{"compound": "In3BSbAs3", "space_group": "Amm2, orthorhombic", "method": "GGA-PBEsol", "energy of formation [eV/atom]": 0.06}
{"compound": "CuAlN", "space_group": "P4/nmm, tetragonal", "system": "under an applied pressure of 12 GPa", "method": "GGA-PBEsol", "density of states within about 0.2 eV of the Fermi level [states/eV per atom]": 0.096}
{"compound": "Sb2Al2N3P", "space_group": "P3m1, trigonal", "method": "GGA-PBEsol", "volume [Å³/atom]": 15.1}
{"compound": "CuIr2Ta", "space_group": "I4/mmm, tetragonal", "system": "-0.8% isotropic strain within the (001) plane", "method": "GGA-PBEsol", "density of states within about 0.2 eV of the Fermi level [states/eV per atom]": 0.559, "mean Fermi velocity [10⁵ m/s]": 5.289, "energy relative to the unstrained cell [meV/atom]": 1.481, "mean in-plane stress, positive in tension [GPa]": -2.114}
{"compound": "AgCuGeS2Te", "space_group": "Cm, monoclinic", "system": "+3% isotropic strain within the (010) plane", "method": "r²SCAN", "lattice constant a [Å]": 13.38, "lattice constant b [Å]": 3.930, "lattice constant c [Å]": 6.013, "density [g/cm³]": 5.065, "mean distance to the nearest neighbour [Å]": 2.377, "shortest distance from Ge to its first shell of neighbours [Å]": 2.231}
{"compound": "ZnMg2Te3", "space_group": "Cc, monoclinic", "method": "r²SCAN", "theoretical band gap [eV]": 2.59}
{"compound": "Mo2LuSi2", "space_group": "I4/mmm, tetragonal", "method": "GGA-PBEsol", "volume [Å³/atom]": 16.7}
{"compound": "Sc3Os3Ge2Si", "space_group": "P-62m", "method": "GGA-PBEsol", "energy of formation [eV/atom]": -0.81}
{"compound": "BaCu3In", "space_group": "I4mm", "system": "on the lattice of BaAg3In", "method": "PET-MAD-S 1.6 (machine-learned potential)", "remark": "without LO-TO splitting", "top optical phonon [cm-1]": 143}
{"compound": "RaB2H6", "space_group": "R3m, rhombohedral", "method": "DD-RSH-CAM", "theoretical smallest direct gap [eV]": 6.521}
{"compound": "AlWSe4", "space_group": "Cmmm, orthorhombic", "method": "SevenNet-l3i5 (machine-learned potential)", "energy of formation [eV/atom]": -0.31}
{"compound": "Ruddlesden-Popper ZrBa2O4", "space_group": "I4/mmm, tetragonal", "method": "r²SCAN", "volume [Å³/atom]": 16.9, "experimental value": "volume = 17.16 Å³/atom (diffraction)"}
{"compound": "CdNaCsSe2", "space_group": "I-4m2, tetragonal", "method": "PET-OMat-S (machine-learned potential)", "lowest optical phonon at the zone centre (negative if imaginary) [cm⁻¹]": 33.69}
{"compound": "CdZnLa2Cs2S6", "space_group": "Amm2, orthorhombic", "method": "r²SCAN", "energy of formation [eV/atom]": -1.77}
{"compound": "Zr2LaCaO6", "space_group": "R32, rhombohedral", "method": "GGA-PBEsol", "energy of formation [eV/atom]": -3.29}
{"compound": "ZrTl2Cl4IBr", "space_group": "Cm, monoclinic", "method": "r²SCAN", "energy of formation [eV/atom]": -1.62}
{"compound": "AuPt", "space_group": "P4/nmm, tetragonal", "system": "4/4 superlattice", "method": "HSE06", "density of states within about 0.4 eV of the Fermi level [states/eV per atom]": 0.604}
{"compound": "ordered PdTe1.75Se0.25", "space_group": "P3m1, trigonal", "method": "PET-OMAD-S (machine-learned potential)", "shear modulus (Hill average) [GPa]": 26.86, "Young's modulus (Hill average) [GPa]": 71.63, "highest zone-centre vibration of the computed cell [cm⁻¹]": 184.7, "energy of mixing from PdTe2 and PdSe2 in the P-3m1 structure [meV/atom]": 4.849, "Poisson's ratio (Hill average)": 0.333, "longitudinal speed of sound in a polycrystal [km/s]": 3.589}
{"compound": "Ta2BaO6", "space_group": "C2/m, monoclinic", "method": "mTASK", "remark": "doubtful", "hole mass (harmonic mean over directions) [m_e]": 1.275}
{"compound": "Fe4Y2Si3Ge", "space_group": "Amm2, orthorhombic", "system": "-1.2% isotropic strain within the (001) plane", "method": "WC", "density of states within about 0.2 eV of the Fermi level [states/eV per atom]": 0.916}
{"compound": "Bi4Pb2ZnHg", "space_group": "I-4, tetragonal", "method": "SevenNet-l3i5 (machine-learned potential)", "remark": "doubtful: it relaxed to a cell whose proportions differ from the given one's by over 8%; without LO-TO splitting", "top optical phonon [cm-1]": 129}
{"compound": "TaRb3SeTe3", "space_group": "R3m, rhombohedral", "system": "at the lattice parameters of K3TaSeTe3", "method": "r²SCAN", "static permittivity": 7.3}
{"compound": "WTiK2N4", "space_group": "I-4, tetragonal", "method": "GGA-PBEsol", "elastic constant C33 [GPa]": 76.37, "elastic constant C44 [GPa]": 25.34, "Poisson's ratio (Hill average)": 0.296, "longitudinal speed of sound in a polycrystal [km/s]": 4.646, "transverse speed of sound in a polycrystal [km/s]": 2.503, "elastic Debye temperature [K]": 322.5}
{"compound": "chalcopyrite InCuS2", "space_group": "I-42d, tetragonal", "method": "r²SCAN", "highest zone-centre vibration of the computed cell [cm⁻¹]": 319.9}